Calculated properties

Compound	Space group	Case	Theory	Calculated band gap Eg [eV]	lab value
PbTe₃	P4/mmm	on the lattice of SnTe3	HSE06	0.00	-
RbCu₃SSe	P3m1	-	HSE03	2.51	-
CaPbSO₆	P312	-	r2SCAN	2.10	-
Pd₂SiGeS₆	Cm	-	B3PW91	2.61	-
NbAlW10	P-1	-	r²SCAN+SOC	0.00	-
MgAu₃B	Amm2	on the lattice of MgRh3B	PBEsol	0.00	-
NiTe₅	Cmmm	at 1.5 GPa	r²SCAN+rVV10	0.00	-
TiS3	Cmcm	+1.5% biaxial strain in the (010) plane, other dimensions held	HSE06+D3(BJ)	1.00	unstrained TiS3 (P21/m): band gap 1.07 eV (optical absorption)